Calculated properties

Task: estimate the LDA (VWN) result for Heusler TiCu2In in Fm-3m.
Answer: calculated band-gap energy 0.0 eV

Task: estimate the HSE06@PBE result for C1 N1 Na1 O1 in R3m, rhombohedral (at a pressure of 2.5 GPa).
Answer: calculated band-gap energy 6.0 eV

Q: What does r2SCAN+rVV10 give for ordered Mg0.5Zn0.5O in R3m, rhombohedral (biaxially strained by -0.75% in the (0001) plane)?
A: The calculated band-gap energy is 2.2 eV.
Experiment gives Mg0.5Zn0.5O (alloy) a band gap of 4.5 eV (film).

Task: estimate the optB88-vdW result for TaNbP2 in P4/mmm.
Answer: calculated band-gap energy 0.0 eV

Q: What does HSEsol give for platinum(II) sulfide (PtS) in P42/mmc, tetragonal (at a pressure of 12 GPa)?
A: The calculated band-gap energy is 1.4 eV.
When PtS (tetragonal, B17, P42/mmc) at ambient pressure is measured, the optical gap is 0.8 eV (polycrystal).

Task: estimate the HSE06@PBE result for Al1 B2 N2 P1 in I-4m2, tetragonal (-2.4% axial strain in the [100] direction).
Answer: calculated band-gap energy 1.7 eV

Task: estimate the vdW-DF-cx result for scandium borate (ScBO3) in R-3c, rhombohedral (keeping the LuBO3 lattice).
Answer: calculated band-gap energy 3.8 eV

Task: estimate the PBEsol result for YPO4 in I41/amd (on the lattice of YVO4).
Answer: calculated band-gap energy 5.2 eV
When unstrained YPO4 (I41/amd) is measured, the optical gap is 8.55 eV (powder, 7 K, exciton peak in VUV luminescence excitation spectrum).

Q: What does B3LYP give for zinc blende gallium phosphide in F-43m, cubic?
A: The calculated band-gap energy is 2.9 eV.
In experiments on it, the band gap is 2.25 eV (zincblende, indirect).

Q: What does SCAN give for Hf3 N4 Sc1 in Pm-3m, cubic?
A: The calculated band-gap energy is 0.0 eV.

Q: What does PBE0@PBE give for rutile SnO2 in P42/mnm?
A: The calculated band-gap energy is 3.4 eV.
When SnO2 (P42/mnm) is measured, the band gap is 3.5 eV (rutile).

Task: estimate the LDA result for Lu1 Rb1 Te2 in R-3m, rhombohedral.
Answer: calculated band-gap energy 1.1 eV

Q: What does r²SCAN give for ordered AlP0.5Sb0.5 in P-4m2, tetragonal (uniaxial strain ∥ [100]: +2%, transverse dimensions constant)?
A: The calculated band-gap energy is 0.9 eV.

Q: What does PBE+D3(BJ) give for Mg2 O3 Zn1 in I4/mmm, tetragonal (biaxially strained by +2.25% in the (001) plane)?
A: The calculated band-gap energy is 2.4 eV.

Q: What does WC give for N2 V1 W1 in P-6m2, hexagonal?
A: The calculated band-gap energy is 0.0 eV.

Task: estimate the GW (G0W0@PBE) result for zinc-blende AlAs in F-43m (+1% uniaxial strain along [001]).
Answer: calculated band-gap energy 2.0 eV
Experimentally, unstrained AlAs (F-43m) has a band gap of 2.15 eV (300 K).

Task: estimate the PW91 result for AlB2-type hafnium diboride.
Answer: calculated band-gap energy 0.0 eV
As measured, it has a band gap of 0 eV (a metal, no gap).

Task: estimate the r²SCAN result for N4 Nb2 Ta1 Ti1 in P4mm, tetragonal.
Answer: calculated band-gap energy 0.0 eV

Q: What does r²SCAN give for Ge1 Sb1 Zr1 in P4/nmm, tetragonal?
A: The calculated band-gap energy is 0.0 eV.

Task: estimate the AM05 result for C1 Nb1 O1 V1 in P3m1, trigonal.
Answer: calculated band-gap energy 0.0 eV

Task: estimate the mBJ result for CdZn2SSe2 in I-4m2 (on the lattice of MgZn2SSe2).
Answer: calculated band-gap energy 2.7 eV

Q: What does PBE give for In2ScN3 in P-3m1?
A: The calculated band-gap energy is 1.0 eV.

Q: What does PBE give for AlB2-type MgB2 in P6/mmm (+0.8% uniaxial strain along [0001])?
A: The calculated band-gap energy is 0.0 eV.
In experiments on unstrained MgB2 (P6/mmm), the band gap is 0 eV (a metal, no gap).

Task: estimate the PBE result for L10 PdAu in P4/mmm, tetragonal.
Answer: calculated band-gap energy 0.0 eV